Simulation summary

PET-MAD-S 1.6 (machine-learned potential) run on Mg3Pt2AuGa3 [#189] (remark: doubtful: it relaxed to a cell whose proportions differ from the given one's by over 8%; without LO-TO splitting) finished: top zone-centre optical mode = 230 cm^-1
PBEsol run on SrGeAs2O8 [#12], with the lattice vectors of SrGeP2O8 (remark: without LO-TO splitting) finished: top zone-centre optical mode = 932 cm^-1
PBEsol run on Hf3VP4 [#156], with the lattice vectors of Hf3TiP4 (remark: without LO-TO splitting) finished: top zone-centre optical mode = 394 cm^-1
GFN1-xTB (tight binding) run on ordered AlAs0.8Sb0.2 [#44] (remark: without LO-TO splitting) finished: top zone-centre optical mode = 369 cm^-1
r²SCAN run on SrAu2SiSSe3 [P1], on the lattice of SrAg2SiSSe3 (remark: without LO-TO splitting) finished: top zone-centre optical mode = 481 cm^-1
PBEsol run on Ti4ZnInN2 [#187] (remark: without LO-TO splitting) finished: top zone-centre optical mode = 614 cm^-1
PBEsol run on SrCaAl [#129] (remark: without LO-TO splitting) finished: top zone-centre optical mode = 208 cm^-1
PBEsol run on ScTaO4 [#15], with the lattice vectors of YTaO4 (remark: without LO-TO splitting) finished: top zone-centre optical mode = 739 cm^-1
PET-OMat-S (machine-learned potential) run on Pb4CaTe5 [I4/mmm] (remark: without LO-TO splitting) finished: top zone-centre optical mode = 154 cm^-1
PBEsol run on MgZn4Al2 [C2/m] (remark: without LO-TO splitting) finished: top zone-centre optical mode = 449 cm^-1
r²SCAN run on LiSr2LaSe4 [P2/m] (remark: without LO-TO splitting) finished: top zone-centre optical mode = 204 cm^-1
r2SCAN+D3(BJ) run on ordered Ge0.5Si0.5C [#187], +1% [1-100] uniaxial strain (remark: without LO-TO splitting) finished: top zone-centre optical mode = 928 cm^-1
PBEsol run on Y2ZnGeN4 [#82], with the lattice vectors of Sc2ZnGeN4 (remark: without LO-TO splitting) finished: top zone-centre optical mode = 774 cm^-1
PBEsol run on CGeSi8 [#160] (remark: without LO-TO splitting) finished: top zone-centre optical mode = 723 cm^-1
HSE06 run on VMn2 [#139] (remark: without LO-TO splitting) finished: top zone-centre optical mode = 387 cm^-1
PBEsol run on defect chalcopyrite ZnGa2Te4 [I-4] (remark: without LO-TO splitting) finished: top zone-centre optical mode = 214 cm^-1
r²SCAN run on CuO [#156] (remark: without LO-TO splitting) finished: top zone-centre optical mode = 475 cm^-1; vs experiment: CuO (monoclinic tenorite, C2/c): highest zone-centre phonon = 633.5 cm⁻¹ (powder, in situ Raman)
r²SCAN run on Sr4Ga6O12Te [#217] (remark: without LO-TO splitting) finished: top zone-centre optical mode = 823 cm^-1
PET-OMat-S (machine-learned potential) run on Ca2PtPd [#225] (remark: without LO-TO splitting) finished: top zone-centre optical mode = 213 cm^-1
rVV10 run on Cd2MnI5Cl [#8], +3% [100] uniaxial strain (remark: without LO-TO splitting) finished: top zone-centre optical mode = 185 cm^-1
optB88-vdW run on VCu3 [#221] (remark: without LO-TO splitting) finished: top zone-centre optical mode = 244 cm^-1
PBEsol run on PbSnTeSe [P21/m], +1.2% shear strain between [100] and [010] (remark: without LO-TO splitting) finished: top zone-centre optical mode = 123 cm^-1
PET-OMat-S (machine-learned potential) run on ZrPb [#63] (remark: without LO-TO splitting) finished: top zone-centre optical mode = 178 cm^-1
PBEsol run on CaCo2SiSb [#107], (001) in-plane biaxial strain of +2.4%, no out-of-plane cell relaxation (remark: without LO-TO splitting) finished: top zone-centre optical mode = 369 cm^-1
PBEsol run on α-quartz SiO2 [P3221] (remark: without LO-TO splitting) finished: top zone-centre optical mode = 1140 cm^-1; vs experiment: highest zone-centre phonon = 1157 cm⁻¹ (1.5 K, infrared reflectivity fit)
GFN1-xTB (tight binding) run on Mo3S5Se [P3m1] (remark: doubtful: it relaxed to a cell whose proportions differ from the given one's by over 8%; without LO-TO splitting) finished: top zone-centre optical mode = 400 cm^-1
r²SCAN run on Ba4P2O [Cmce], -0.5% biaxial strain in the (001) plane (remark: without LO-TO splitting) finished: top zone-centre optical mode = 386 cm^-1
r²SCAN run on hawleyite (CdS), uniaxially strained by +2.4% along [111], zero transverse strain (remark: without LO-TO splitting) finished: top zone-centre optical mode = 218 cm^-1; vs experiment: CdS (F-43m): highest zone-centre phonon = 246 cm⁻¹ (film, 4.1 nm, 100 K, in situ resonant Raman)
rVV10 run on WMo3SSe7 [#156], external pressure of 3 GPa (remark: without LO-TO splitting) finished: top zone-centre optical mode = 416 cm^-1
r²SCAN run on ordered PbS0.75Te0.25 [#160] (remark: without LO-TO splitting) finished: top zone-centre optical mode = 249 cm^-1
r²SCAN run on Sr3Sn2O7 [#65] (remark: without LO-TO splitting) finished: top zone-centre optical mode = 791 cm^-1
PBEsol run on MnPt [Pmma] (remark: not the ground state; without LO-TO splitting) finished: top zone-centre optical mode = 237 cm^-1